{"compound": "MgAu2GeS4", "space_group": "I-4", "method": "PBEsol+D3(BJ)", "calculated band gap [eV]": 0.23}
{"compound": "tetragonal Ba2SrLa3Ca6", "space_group": "#107", "system": "biaxially strained by +3% in the (110) plane, cell otherwise fixed", "method": "HISS", "calculated band gap [eV]": 0.00}
{"compound": "InAl3P2Sb2", "space_group": "Cm", "method": "HSE06", "d_min(Al–first shell) [Å]": 2.373, "maximum first-shell bond length around aluminum [Å]": 2.685}
{"compound": "monoclinic Y5GaN6", "space_group": "#10", "system": "keeping the Sc5GaN6 lattice", "method": "HSE12", "calculated band gap [eV]": 1.16}
{"compound": "tetragonal Cs3RbTe2", "space_group": "#115", "system": "pressurized to 0.5 GPa", "method": "PBEsol", "volume [Å^3/atom]": 53.1}
{"compound": "tetragonal BaAgGa3", "space_group": "#107", "system": "(001) plane strained biaxially by +0.8%", "method": "optB88-vdW", "volume [Å^3/atom]": 24.2}
{"compound": "A15 Mo3Ga", "space_group": "#223", "method": "TM", "calculated band gap [eV]": 0.00, "lab value": "band gap = 0 eV (a metal, no gap)"}
{"compound": "cubic HfPd2In", "space_group": "#225", "method": "rVV10", "remark": "without LO-TO splitting", "top zone-centre optical mode [cm^-1]": 148}
{"compound": "orthorhombic VMoIrCu", "space_group": "#47", "method": "MS-PBEl", "formation energy [eV/atom]": -0.15}
{"compound": "orthorhombic SrSn3Se4", "space_group": "#65", "method": "HSE06", "remark": "doubtful: the gap is so narrow that the bands may be inverted", "hole eff. mass (directional harmonic avg.) [m0]": 0.049}
{"compound": "rhombohedral Eu2GaAl", "space_group": "#160", "method": "rVV10", "volume [Å^3/atom]": 28.4}
{"compound": "monoclinic In4NP2As", "space_group": "#6", "method": "LDA", "volume [Å^3/atom]": 22.7}
{"compound": "Ta5VSn6", "space_group": "C2/m", "method": "PBEsol", "density of states N(E) averaged over approximately E_F ± 0.4 eV [states/eV per atom]": 0.586, "G_Hill [GPa]": 72.68, "E_VRH [GPa]": 183.8, "maximum zone-centre phonon frequency ω_max of the modelled cell [cm^-1]": 246.2, "VSn–TaSn mixing energy (P6/mmm endmembers as reference) [meV atom⁻¹]": 10.93, "Poisson's ratio (Voigt–Reuss–Hill average)": 0.265}
{"compound": "Ca2CdWO6", "space_group": "R3", "method": "HSE06", "min. optical phonon freq. at Γ (imag. as negative) [cm^-1]": 112.6}
{"compound": "BaMgS2", "space_group": "Cmcm", "method": "HSE06", "volume [Å^3/atom]": 26.3}
{"compound": "tetragonal ZrIr2Ga", "space_group": "#123", "method": "PBEsol", "ab-plane ρ × λ [10⁻¹⁶ Ω m²]": 28.15, "c-axis resistivity–mean free path product [10⁻¹⁶ Ω m²]": 6.912, "Poisson's ratio (Voigt–Reuss–Hill average)": 0.343, "speed of sound (longitudinal, polycrystalline) [km s⁻¹]": 4.796, "transverse wave speed c_T in a polycrystalline solid [km s⁻¹]": 2.343, "θ_D^el [K]": 314.0}
{"compound": "Sn6Si3Ge", "space_group": "R3m", "system": "+1% uniaxial strain along [11-20], other dimensions held", "method": "r2SCAN", "strain energy per atom [meV atom⁻¹]": 0.845, "uniaxial stress σ (positive in tension) [GPa]": 0.974}
{"compound": "orthorhombic CaYAg2Ga4", "space_group": "#38", "method": "r2SCAN+SOC", "calculated band gap [eV]": 0.00}
{"compound": "cubic MgAuGa", "space_group": "#216", "method": "MS2", "density of states N(E) averaged over approximately E_F ± 0.2 eV [states/eV per atom]": 0.381, "average Fermi velocity [10⁵ m/s]": 10.51}
{"compound": "LiZnPO4", "space_group": "I-4", "method": "DD-r2SCANH", "calculated band gap [eV]": 8.67}
{"compound": "rhombohedral BaSeSO6", "space_group": "#146", "system": "(0001) plane strained biaxially by +1.6%", "method": "HSE06+D3", "remark": "without LO-TO splitting", "top zone-centre optical mode [cm^-1]": 1262}
{"compound": "tetragonal TaPtCoAl", "space_group": "#99", "method": "HSE06", "remark": "doubtful: it includes the strain energy of another functional's geometry", "formation energy [eV/atom]": -0.58}
{"compound": "orthorhombic Au2SiSe3", "space_group": "#36", "method": "r2SCAN+D3(BJ)", "min. optical phonon freq. at Γ (imag. as negative) [cm^-1]": 34.52}
{"compound": "orthorhombic InAl4NAs4", "space_group": "#44", "method": "MACE-MPA-0 (machine-learned potential)", "volume [Å^3/atom]": 21.1}